Computed values

crystal	space group	theory	result	experiment
K2BeS2	Ibam, no. 72	DFT-r2SCAN	energy separation between the two highest valence bands 0.26 eV	-
MgIr2Zn3	Cmmm, no. 65	DFT-r2SCAN	plasma frequency 5.17 eV; r.m.s. Fermi speed 7.85 ×10⁵ m/s; ρλ 15.1 ×10⁻¹⁶ Ω m²; ħω_p,min 4.59 eV; ħω_p (max) 5.70 eV; resistivity–mean free path product along the best axis 12.5 ×10⁻¹⁶ Ω m²	-
Mn2PdO6	C2/m, no. 12	r2SCAN+U+rVV10	maximum integrated spin magnetization within an atomic sphere 2.71 μ_B	-
BaSrCa2Cl8	P2/m	DFT-HSE06	theoretical VBM–CBM gap 6.67 eV	-
Zr2NbBi	P4/mmm, no. 123	DFT-r2SCAN	plasma frequency 4.05 eV; r.m.s. Fermi speed 4.85 ×10⁵ m/s; ρλ 15.2 ×10⁻¹⁶ Ω m²; ħω_p,min 3.78 eV; ħω_p (max) 4.54 eV; resistivity–mean free path product along the best axis 12.7 ×10⁻¹⁶ Ω m²	-
BaCuIn6	P4/mmm, no. 123	DFT-r2SCAN	occupation n_5p per In atom 2.2; indium 5p band centre (filled states only, Fermi level at zero) -3.09 eV	-
PdAu2F8	P21/c, no. 14	DFT-r2SCAN	electron effective mass for density of states calculations 9.6 m_e; effective conduction band density of states (300 K) 7.4e+20 per cm³; energy difference from the first conduction band to the next with the same spin 0.06 eV; hole density-of-states effective mass 17 m_e; NV (300 K) 1.8e+21 per cm³; spacing between the uppermost valence band and the next one of like spin 0.09 eV	-
Cu2HgSiSe2S2	Fmm2, no. 42	DFT-r2SCAN	electron effective mass for density of states calculations 0.16 m_e; effective conduction band density of states (300 K) 1.6e+18 per cm³; energy distance from the lowest conduction band to the next 1.59 eV; effective mass of holes 0.93 m_e; hole density-of-states effective mass 1.4 m_e; NV (300 K) 4.1e+19 per cm³	-
ScHf3Rh4	Pmmm, no. 47	DFT-r2SCAN	first-neighbor distance r(Hf–Rh) 2.76 Å; first-neighbor distance r(Sc–Rh) 2.81 Å	-
MgRhSi2	Cmcm	DFT-r2SCAN	silicon electric field gradient (Vzz) 3.29 ×10²¹ V/m²; quadrupole asymmetry parameter for silicon 0.33	-
CePmO2I2	P4mm, no. 99	r2SCAN+rVV10	hole effective mass in the ab plane 20 m_e	-
BaNiB2O5	P1	DFT-HSE06	largest magnitude of the magnetisation integrated over one Ni-centred atomic sphere 1.67 μ_B	-
BaAg2MnV2O8	P-3, no. 147	r2SCAN+U	avg. Bader vol. (Ag) 18.2 Å^3; avg. Bader vol. (Ba) 24.1 Å^3; avg. Bader vol. (Mn) 9.3 Å^3; avg. Bader vol. (V) 7.3 Å^3; avg. Bader vol. (O) 13.8 Å^3	-
InAlN2	I-42d, no. 122	DFT-r2SCAN	G 88.8 GPa; Young's modulus E 228 GPa; Poisson coefficient 0.28; density 5.54 g/cm³; bulk modulus 173 GPa; universal anisotropy 1.2	-
C10H6Br2Cl4CuN2	C2/c, no. 15	r2SCAN+rVV10	me* along b 34 m_e	-
Ca4AuBiO	I4mm, no. 107	r2SCAN+rVV10	bulk elastic modulus 49 GPa	-
CaGdAgS3	C2/m	DFT-r2SCAN	V/N 22.4 Å³ per atom	-
La5O4(SeO3)2Cl3	C2/m	DFT-r2SCAN	ΔEf -2.84 eV atom⁻¹	-
GaSnBr3	R3c, no. 161	r2SCAN+rVV10	occupation n_4p per Br atom 5.3; occupied Br 4p band center relative to the valence band maximum -2.07 eV	-
Zr2Ta3Rh	P63/mmc, no. 194	DFT-r2SCAN	avg. Bader vol. (Zr) 15.8 Å^3; avg. Bader vol. (Ta) 20.3 Å^3; avg. Bader vol. (Rh) 23.2 Å^3	-
Rb3SbSe4	Pnma, no. 62	r2SCAN+rVV10	electron effective mass for density of states calculations 0.54 m_e; effective conduction band density of states (300 K) 9.9e+18 per cm³; energy distance from the lowest conduction band to the next 0.30 eV; effective mass of holes 4.0 m_e; hole density-of-states effective mass 4.1 m_e; NV (300 K) 2.1e+20 per cm³	-
C10H10Ag3N3O12S2	Pc, no. 7	r2SCAN+rVV10	occupation n_4d per Ag atom 9.9; occupied Ag 4d band center relative to the valence band maximum -1.42 eV; occupation n_2p per C atom 2.6; occupied C 2p band center relative to the valence band maximum -5.56 eV; occupation n_2p per O atom 4.7; occupied O 2p band center relative to the valence band maximum -4.14 eV	-
RbTiI3	C2/m, no. 12	r2SCAN+U+rVV10	magnetic moment 0.00 μB per atom	-
LuBiCl6	C2, no. 5	r2SCAN+rVV10	V/N 29.6 Å³ per atom	-
Ca3Bi5	I-4m2, no. 119	r2SCAN+rVV10	average Ca Bader charge 1.34 e; average Bi Bader charge -0.81 e	-
C5H5NS	P21/c, no. 14	r2SCAN+rVV10	average C Bader charge 0.14 e; average H Bader charge 0.18 e; average N Bader charge -1.38 e; average S Bader charge -0.21 e	-
CsEuCl3	Pm-3m	DFT-HSE06	theoretical minimum direct band gap 2.93 eV	CsEuCl3 (P4/mbm): optical gap = 2.91 eV (powder, diffuse reflectance)
Ca3Al8	Immm	DFT-r2SCAN	density of states at the Fermi level 0.35 per eV per atom	-
Sc2IBr2	C2/m, no. 12	r2SCAN+rVV10	iodine electric field gradient (Vzz) 14.2 ×10²¹ V/m²; quadrupole asymmetry parameter for iodine 0.05; absolute value of the nuclear quadrupole coupling constant of iodine 236 MHz; highest NQR transition frequency for I 70.8 MHz	-
Hf3Mn2Ru	Cmmm, no. 65	DFT-r2SCAN	C11 259 GPa; C12 76.3 GPa; C13 88.8 GPa; C22 288 GPa; C23 70.8 GPa; C33 306 GPa	-
Ba2ScAsO6	Fm-3m, no. 225	DFT-r2SCAN	avg. Bader vol. (Ba) 20.4 Å^3; avg. Bader vol. (Sc) 8.4 Å^3; avg. Bader vol. (As) 6.1 Å^3; avg. Bader vol. (O) 12.2 Å^3	-
TiH2Cl3	P63/mmc, no. 194	r2SCAN+U+rVV10	ΔEf -1.24 eV atom⁻¹	-